Calculated properties

According to rVV10, C5H6IN3O2 [P2_12_12_1] (under 1 GPa pressure) has an atomic volume of 11 Å3/atom. Experimentally, C5H6IN3O2 (P212121) at ambient pressure has a volume of 12.28 Å³/atom (173 K, diffraction). At the SCAN0 level, Mg4SSe2Te [I-42m] shows a theoretical direct band gap of 4.395 eV. At the r2SCAN level, Al3Cu12Ti [Fmm2] (+0.5% axial strain in the [100] direction) shows an atomic volume of 12 Å3/atom. According to PBEsol, GeO8Zr3 [I-42m] (+3.6% shear, axes [001] and [110]) has a theoretical band-gap energy of 4.0 eV.